Simulation summary

| Compound | Space group | Case | measured | Theory | Remark | Result |
|---|---|---|---|---|---|---|
| Ti2PdN | P6_3/mmc | - | - | HSE06 | doubtful: it includes the strain energy of another functional's geometry | energy of formation -1.25 eV/atom |
| Rb2CN2 | C2/m | - | - | PET-OMat-S (machine-learned potential) | - | volume 21.6 Å³/atom |
| SrOsIrSe6 | P312 | - | - | LDA | - | volume 22.4 Å³/atom |
| Sb4O2S2TeSe | Cm | - | - | rVV10 | without LO-TO splitting | top optical phonon 540 cm-1 |
| AlClBr2 | P1 | - | - | AFQMC | - | cohesive energy 3.443 eV/atom |
| wolframite-type NiMoO4 | - | under biaxial strain of +2% in the (010) plane | - | r²SCAN+rVV10 | not the ground state | net moment 0.33 μB/atom |
| BaSi2 | P6/mmm | under biaxial strain of -1% in the (11-20) plane | - | PBEsol | - | density of states within about 0.2 eV of the Fermi level 0.571 states/eV per atom; mean Fermi velocity 5.430 10⁵ m/s; energy relative to the unstrained cell 0.911 meV/atom; mean in-plane stress, positive in tension -0.709 GPa |
| GaBAs2 | R3m | (10-10) biaxial strain, ε∥ = +1%, ε⊥ = 0 | - | SOGGA11-X | - | calculated band gap 2.65 eV |
| AuN2Te | P-1 | - | - | BEEF-vdW | - | mean electron mass 0.83 m_e |
| BaMgCO3F2 | P6_3/m | - | - | SevenNet-0 (machine-learned potential) | - | energy of formation -2.76 eV/atom |
| HfV3P2 | I4mm | - | - | HSE06 | - | calculated band gap 0.00 eV |
| TiS | P6_3/mmc | ε_[1-100] = -3.6%, uniaxial | - | HSE06 | - | density of states within about 0.2 eV of the Fermi level 0.261 states/eV per atom; mean Fermi velocity 3.679 10⁵ m/s; energy relative to the unstrained cell 9.194 meV/atom; uniaxial stress, positive in tension -7.133 GPa |
| TlInCl2F4 | C2/m | - | - | r²SCAN+D3(BJ)-ATM | - | mean electron mass 0.55 m_e |
| MoCuAl2 | P4/mmm | - | - | TM | - | net moment 0.12 μB/atom |
| inverse Heusler Fe2CoGa | - | - | Fe2CoGa (Fm-3m): volume = 11.99 Å³/atom (diffraction) | PBEsol | - | volume 11.2 Å³/atom |
| YNi4Ga | Cmmm | constrained to the YNi4Si lattice | - | r2SCAN | - | mean distance to the nearest neighbour 2.437 Å; mean distance from the Ga site to its 8 nearest neighbours 2.387 Å |